Calculated properties

- rhombohedral Sb (space group R-3m): rev-vdW-DF2 V/N 31 Å3/atom [lab value: volume 30.14 Å³/atom (diffraction)]
- monoclinic VHgAgO₄ (space group C2, #5): r2SCAN V/N 14 Å3/atom [lab value: volume 14.04 Å³/atom (293 K, diffraction)]
- Sc3TcGa2 (space group P-3m1): r2SCAN V/N 18 Å3/atom
- Ca2GaSi (space group Amm2): r2SCAN V/N 25 Å3/atom
- orthorhombic ordered Mg₀.₂₅Cd₀.₇₅S (space group Pmn2₁, #31): r2SCAN V/N 25 Å3/atom
- orthorhombic AuNa₂Sb (space group Cmcm, #63): r2SCANh V/N 26 Å3/atom [lab value: volume 25.62 Å³/atom (diffraction)]
- BeGa2S4 (space group I-42m): r2SCAN V/N 19 Å3/atom
- hexagonal Ni₆HfGe₄ (space group P6̄m2, #187): r2SCAN V/N 13 Å3/atom
- triclinic HgAg₂GeTe₃S (space group P1, #1): r2SCAN+rVV10 V/N 29 Å3/atom
- rock salt titanium(III) nitride (space group Fm3̄m, #225): r2SCAN+rVV10 V/N 9 Å3/atom [lab value: volume 9.51 Å³/atom (diffraction)]
- hexagonal GaPdHf (space group P6̄2m, #189): r2SCAN V/N 17 Å3/atom [lab value: GaPdHf (P-62c): volume 16.99 Å³/atom (293 K, diffraction)]
- orthorhombic BeNa₂SiO₄ (space group Pca2₁, #29): r2SCAN V/N 10 Å3/atom [lab value: volume 10.51 Å³/atom (diffraction)]